In2TeSe [P63mc], 2D sheet, 2 layers by rev-vdW-DF2 → electron band mass 0.14 m₀
tetragonal rutile VO2, neutral vanadium-site vacancy, 24-atom cell by LDA → average outward displacement of the defect's nearest neighbors 0.099 angstrom, max. displacement of host atoms 0.279 angstrom
NdPd2Si2 [I4/mmm], under +1.6% of biaxial strain in the (001) plane by PBEsol → a-axis length 4.203 angstrom, lattice parameter c 9.884 angstrom; vs experiment: unstrained NdPd2Si2 (I4/mmm): a = 4.203, c = 9.891 Å (powder, diffraction)
WTaSi4(100) surface [Cmmm], 9.2 Å film by PBEsol (remark: doubtful: it includes the strain energy of another functional's geometry) → γ_surf 2.5 J m⁻²
BiSbTe3 [R3m], 2D sheet, 1 layer by PBE+D3(BJ) → ΔE_f -0.1 eV atom⁻¹
Zr2Al(101) surface [I4/mcm], 16.9 Å film by LDA (remark: doubtful: it includes the strain energy of another functional's geometry) → γ_surf 1.9 J m⁻²
Pb6S3SeTe2(100) surface [C2/m], 19.8 Å film by r²SCAN (remark: doubtful: it includes the strain energy of another functional's geometry) → γ_surf 0.4 J m⁻²
PdCoIr2Si8 [Cmmm] by r2SCAN+rVV10 (remark: doubtful: it includes the strain energy of another functional's geometry) → ΔH_mix relative to PdCo3Si8 (Cmmm) and PdIr3Si8 (Cmmm) 9.944 meV/atom
Ga5AlN4As2 [P3m1], O dopant on a N site (site 2 of 4), 1 in 12 by WC (remark: doubtful: it includes the strain energy of another functional's geometry) → ΔE_sub -1.4 eV
YAlO3 [R32], Mg substituting for Al, 1 in 8 by HSE06 → calculated largest spacing between adjacent energy levels near the Fermi level 5.331 eV, calculated electronic gap between occupied and empty levels 0.197 eV, net spin magnetization integrated over the cell 1 μB, highest spin magnetic moment among all atomic sites 0.166 μB
SbGe2 [P2] by PBEsol → V/N 22 Å^3/atom
Co9Cu [Amm2] by LDA → DOS near E_F (about ±0.2 eV) 0.823 states/eV per atom, spin polarisation of the electronic states near the Fermi level -59.35 %, highest spin magnetic moment among all atomic sites 1.587 μB
rocksalt LaSe(110) surface, 8.5 Å film by PBEsol → DOS near E_F (about ±0.2 eV) 0.621 states/eV per atom
ZrPtSi [Pnma] by PBE → a-axis length 6.652 angstrom, b-axis lattice constant 3.924 angstrom, lattice parameter c 7.608 angstrom; vs experiment: a = 6.597, b = 3.902, c = 7.54 Å (powder XRD, on the paper's own axes)
HgMgSeTe(11-20) surface [R3m], 9.0 Å film by r2SCAN+D4 (remark: doubtful: it includes the strain energy of another functional's geometry) → γ_surf 0.3 J m⁻²
wurtzite GeC [P63mc] by PBEsol → largest normal-mode wavenumber at the simulation cell's Brillouin-zone center 754.2 cm^-1
Co2Cu [I4/mmm] by PBE (remark: without LO-TO splitting) → highest Γ-point phonon frequency 261 cm^-1
Ta3Mo5 [Im-3m] by LDA → DOS near E_F (about ±0.4 eV) 0.543 states/eV per atom, largest normal-mode wavenumber at the simulation cell's Brillouin-zone center 254.1 cm^-1, enthalpy of mixing ΔH_mix with respect to pure Im-3m molybdenum and Im-3m tantalum -158.6 meV/atom
Lu2Si3N4O3 [P-421m], (100) surface, 11.4 Å film by MACE-MPA-0 (machine-learned potential) → γ_surf 2.1 J m⁻²
ThGeSe [I4/mmm], neutral Th-site vacancy, 30-atom cell by LAK (remark: doubtful) → DOS near E_F (about ±0.4 eV) 0.288 states/eV per atom
CoAgAl4 [R-3m], Ga substituting for Co, 1 in 4 by PBE → DOS near E_F (about ±0.4 eV) 0.446 states/eV per atom
3C-SiC [F-43m], P substituting for C, 3.7% P by PBEsol (remark: doubtful) → net spin magnetization integrated over the cell 0.006 μB, highest spin magnetic moment among all atomic sites 0.000 μB
GeSb2Se2Te2 [R3m] by r2SCAN+rVV10 → calculated band gap 0.0 eV
TaNbCo4 [F-43m], neutral Co antisite on the Ta site, 24-atom cell by PBEsol (remark: doubtful) → net spin magnetization integrated over the cell 5.753 μB